Simulation summary

We ran PET-OMat-S (machine-learned potential) on ZnAl2Se4 in P-42m, #111 and found that its volume per atom is 24.6 Å³/atom. In the lab, ZnAl2Se4 (I-4) shows a volume of 23.58 Å³/atom (diffraction).
We ran MS-PBEl on MgHfSe3 in R-3 and found that its volume per atom is 24.2 Å³/atom.
We ran GFN1-xTB (tight binding) on Ge3Si2C in P3m1, #156 (-0.5% biaxial strain parallel to (10-10)) and found that its volume per atom is 19.9 Å³/atom.
When Ga7N3Sb2As2 in P1, #1 is calculated with HSE06 hybrid DFT, the volume per atom is 18.2 Å³/atom.
When Ca2Rh3Cu2B4 in Fmmm, #69 is calculated with r2SCAN meta-GGA, the volume per atom is 13.2 Å³/atom.
When HfTiTa2Ge2 in P4mm, #99 is calculated with DFT (PBEsol), the volume per atom is 17.3 Å³/atom.
We ran r2SCAN meta-GGA on LaNi4Zn in Cmmm, #65 and found that its volume per atom is 14.5 Å³/atom.
We ran mBEEF on Al4CN2O in I-42m, #121 and found that its volume per atom is 10.7 Å³/atom.